DFT results

Q: What does r2SCAN+U give for FeSi$_{2}$O$_{5}$ (Cccm)?
A: The volume is 14.5 Å³/atom.

Q: What does r²SCAN give for the (11-3) surface of Sc5As2Te4 (P2/m)?
A: The surface energy is 0.58 J/m2.

Q: What does r²SCAN give for SnRbGe$_{2}$As$_{3}$ (Pnma)?
A: The energy of formation is -0.28 eV/atom.

Q: What does r²SCAN give for B1 BaO?
A: The density is 5.98 g/cm³, the energy above competing phases is -511 meV/atom and the cohesive energy is 5.20 eV/atom.
Measurements on it find a density of 6.09 g/cm³ (halite, calculated from molar volume) and a cohesive energy of 241 kcal/mol (298 K).

Task: estimate the r²SCAN result for Ti$_{2}$Rb$_{2}$Cs$_{4}$O$_{7}$ (P2$_{1}$/c) (temperature: 300).
Answer: lattice thermal conductivity along c at 300 K by the Boltzmann equation in r2SCAN 0.55 W/(m K)

Task: estimate the r2SCAN+U result for WVO$_{4}$ (P2/c).
Answer: volume 11.2 Å³/atom

Q: What does r2SCAN+rVV10 give for ordered Mg$_{0.25}$Zn$_{0.75}$Se (I$\bar{4}$2m)?
A: The net moment is 0.00 μB/atom.

Q: What does r2SCAN+rVV10 give for the (01$\bar{1}$5) MgAg$_{2}$GeTe$_{4}$ surface (R$\bar{3}$m) (remark: perhaps lowered by a distortion)?
A: The surface energy is 0.43 J/m2.

Task: estimate the r²SCAN result for the (10-12) surface of Ca3Mg6Sn2Si3 (P63/m).
Answer: surface energy 0.88 J/m2

Task: estimate the r²SCAN result for PaSr$_{2}$P$_{3}$ (C2/m).
Answer: shear modulus 40 GPa and Young's modulus 100 GPa

Task: estimate the HSE result for Ga$_{2}$Se$_{3}$ (I$\bar{4}$2d).
Answer: calculated band gap 1.82 eV
In the lab, Ga2Se3 (phase not stated) shows a band gap of 1.9 eV.

Task: estimate the r²SCAN result for TlSbS$_{2}$ (P$\bar{1}$).
Answer: bulk modulus 18 GPa

Task: estimate the r2SCAN+rVV10 result for Ag2Mg5Cd3I18 (P321).
Answer: shear modulus 10 GPa and Young's modulus 26 GPa

Q: What does r2SCAN+rVV10 give for Bi$_{2}$O$_{2}$ICl (Pmma)?
A: The volume is 22.9 Å³/atom.

Q: What does r2SCAN+rVV10 give for InHg (R$\bar{3}$m)?
A: The net moment is 0.00 μB/atom.

Q: What does HSE give for AlScO$_{3}$ (R3m)?
A: The calculated least direct gap is 6.28 eV.

Task: estimate the Boltzmann equation in r2SCAN+U result for GaCo$_{4}$LiO$_{8}$ (F$\bar{4}$3m) (temperature: 300).
Answer: mean lattice thermal conductivity in r2SCAN+U at 300 K 79.6 W/(m K), lattice thermal conductivity in its worst direction at 300 K by the Boltzmann equation in r2SCAN+U 79.58 W/(m K), ratio of the best direction's lattice thermal conductivity to the worst's at 300 K by the Boltzmann equation in r2SCAN+U 1.00, mean width of the phonons, as a share of their frequency, at 300 K by the Boltzmann equation in r2SCAN+U 0.29 % and share of the lattice thermal conductivity that is tunnelling between modes at 300 K by the Boltzmann equation in r2SCAN+U 0.51 %

Task: estimate the r²SCAN result for MoB$_{4}$ (P6$_{3}$/mmc).
Answer: density 5.62 g/cm³, energy above competing phases 7 meV/atom, cohesive energy 6.34 eV/atom and states at Fermi level 0.11 per eV per atom
As measured, it has a density of 6.176 g/cm³.

Task: estimate the r²SCAN result for AlTiSbO6 (P42nm).
Answer: volume 10.3 Å³/atom

Q: What does r²SCAN give for raspite (PbWO4) (P21/c)?
A: The volume is 15.2 Å³/atom.
In experiments on PbWO4 (P21/c), the volume is 14.89 Å³/atom (diffraction).

Task: estimate the r²SCAN result for Ta$_{3}$Ti$_{2}$Ca$_{4}$N$_{9}$ (P$\bar{3}$m1).
Answer: bulk modulus 216 GPa

Q: What does r²SCAN give for SnTa$_{8}$Ti (R3m)?
A: The density is 14.75 g/cm³, the cohesive energy is 7.19 eV/atom and the states at Fermi level is 0.945 per eV per atom.

Q: What does r²SCAN give for CrH$_{3}$ (R$\bar{3}$c)?
A: The shear modulus is 31 GPa and the Young's modulus is 72 GPa.

Q: What does r²SCAN give for the (101) AlSrLiSb$_{2}$ surface (P2/m)?
A: The surface energy is 0.52 J/m2.